Computed values

Calculations on La3YPSbBi2 (Pm) with optB88-vdW yield a calculated VBM–CBM gap of 0.00 eV. With GGA-PBEsol, we obtain for ZrPtGe (P-62m) a C33 of 259.3 GPa, a C44 of 97.49 GPa, an isotropic Poisson ratio (VRH) of 0.364, a longitudinal wave speed c_L in a polycrystal of 4.673 km s⁻¹, an aggregate shear-wave velocity V_S of 2.161 km s⁻¹ and a Debye temperature from elastic constants of 282.6 K. With LDA, we obtain for TeAsBr (P3m1) a C13 of 19.44 GPa, a C33 of 40.81 GPa, a C44 of 17.77 GPa and an isotropic Poisson ratio (VRH) of 0.249. Calculations on KRhO2 (R3m) with TASK yield a directionally averaged hole effective mass (harmonic mean) of 5.833 m_e. With GGA-PBEsol, we obtain for CaPbN2 (I-42d) (remark: without LO-TO splitting) a highest optical phonon frequency at Γ of 537 cm⁻¹. Calculations on CuInAl3GaS8 (R3m) with SevenNet-0 (machine-learned potential) yield a lowest zone-center optical phonon frequency (negative if imaginary) of 74.81 cm⁻¹. With HSE, we obtain for Na2MnSnS4 (I-4) (+3% (001) biaxial strain) a largest normal-mode wavenumber at the simulation cell's Brillouin-zone center of 362.2 cm⁻¹, a maximum local spin moment of 4.468 Bohr magnetons, an elastic strain energy of 2.889 meV atom⁻¹ and an avg. in-plane stress (+ = tension) of 0.616 GPa. Calculations on NbMoS2Se2 (P-6m2) with rVV10 yield a lowest zone-center optical phonon frequency (negative if imaginary) of 22.90 cm⁻¹. Calculations on CdNbPt2 (P4/mmm) with optB88-vdW yield a mean atomic volume of 17.1 Å^3/atom. With SevenNet-0 (machine-learned potential), we obtain for HfPd2P2 (P-3m1) a modulus of rigidity (Hill average) of 27.13 GPa, a Hill Young's modulus E_H of 76.80 GPa, a C11 of 196.4 GPa, a C12 of 142.7 GPa, a C13 of 136.2 GPa and a C33 of 157.8 GPa. Calculations on VWO5 (P4/n) with HISS (remark: doubtful) yield a directionally averaged hole effective mass (harmonic mean) of 4.073 m_e. Calculations on potassium metatantalate (Pm-3m) (P4mm symmetry prior to optimization) with RPA@r2SCAN (remark: doubtful: it includes the strain energy of another functional's geometry) yield a ΔE (vs. Pm-3m phase) of -0.02 meV atom⁻¹. With rev-vdW-DF2, we obtain for rhombohedral tungsten(IV) sulfide (+2.4% biaxial (0001) strain at constant perpendicular cell length) an average nearest-neighbour interatomic distance of 2.435 Å, a shortest W–neighbor distance in the first coordination shell of 2.434 Å and a longest W bond length in the first coordination shell of 2.435 Å. Experiment gives VTe2 (C2/m) a volume of 24.47 Å³/atom (diffraction). With LDA, we obtain for 1T-vanadium(IV) telluride (remark: doubtful) a mean atomic volume of 23.8 Å^3/atom. Calculations on ordered Sn0.5Si0.5O2 (I-4) with PBEsol+D3(BJ) yield a calculated minimum direct energy gap of 3.642 eV. Calculations on Rh7Al (Fm-3m) with GFN1-xTB (tight binding) yield a lowest zone-center optical phonon frequency (negative if imaginary) of 108.6 cm⁻¹.